DFT results

With HSE03, we obtain for Al3GaGd [I4mm, no. 107] a calculated band gap of 0.00 eV.

With HSE06, we obtain for CV2 [P-3m1, no. 164] (+3% uniaxial strain along [0001]) a calculated band gap of 0.00 eV. Experimentally, unstrained VC0.5 (alloy, orthorhombic, Pbcn) has a band gap of 0 eV (a metal, no gap).

With GW (G₀W₀@PBEsol), we obtain for FeSi [Pm-3m, no. 221] (at 9 GPa) a calculated band gap of 0.00 eV. When FeSi (B20 cubic chiral, P213) at ambient pressure is measured, the band gap is 0.06 eV (single crystal, electrical resistivity).

Calculations on Ni5TiSb [P4/mmm, no. 123] (on the lattice of TiPd5Sb) with LDA yield a calculated band gap of 0.00 eV.

With PBEsol, we obtain for AlGa4TlP6 [P3m1, no. 156] a calculated band gap of 0.73 eV.

With PBEsol, we obtain for BaCrNiAs2 [I-4m2] (+3.6% biaxial strain in the (100) plane, other dimensions held) a calculated band gap of 0.00 eV.

With r2SCAN, we obtain for ZnCd4Se2Te3 [R3m, no. 160] a calculated band gap of 0.56 eV.

With PBEsol+DMFT, we obtain for Ru2MnTi [P4/mmm, no. 123] a calculated band gap of 0.00 eV.